Calculated properties

[DFT (PBEsol)] InAs [#123], in the InSb lattice (remark: doubtful): avg. Fermi velocity vF = 10.47 10⁵ m/s
[WC] GeZrN2 [#187]: avg. Fermi velocity vF = 2.586 10⁵ m/s
[WC] face-centered cubic Ag: avg. Fermi velocity vF = 14.41 10⁵ m/s, VRH shear modulus G = 34.01 GPa, polycrystalline Young's modulus (Hill) = 93.03 GPa, elastic tensor component C11 = 137.5 GPa, elastic tensor component C12 = 106.9 GPa, elastic tensor component C44 = 57.52 GPa; vs measured: shear modulus = 27 GPa (isotropic), Young's modulus = 81 GPa (fcc, 293 K), C11 = 124 GPa (fcc, 298 K), C12 = 93.4 GPa (A1, single crystal, 298 K, adiabatic), C44 = 46.1 GPa
[DFT (PBE)] HfZrN2 [#187] (remark: doubtful): avg. Fermi velocity vF = 4.716 10⁵ m/s
[DFT (PBEsol)] GdAu2 [P6/mmm], at 3 GPa (remark: doubtful): avg. Fermi velocity vF = 4.385 10⁵ m/s
[DFT (PBE)] Ga3Li [#221], (111) biaxial strain, ε = -1.6% (remark: doubtful): avg. Fermi velocity vF = 11.65 10⁵ m/s
[AM05] AgNiSeTe [R3m], at 12 GPa: avg. Fermi velocity vF = 6.067 10⁵ m/s
[DFT-LDA] Ti2SiGe [#187], (11-20) biaxial strain, ε = +1%: avg. Fermi velocity vF = 2.896 10⁵ m/s, strain energy = 1.043 meV per atom, mean in-plane normal stress in the tension-positive convention = 1.207 GPa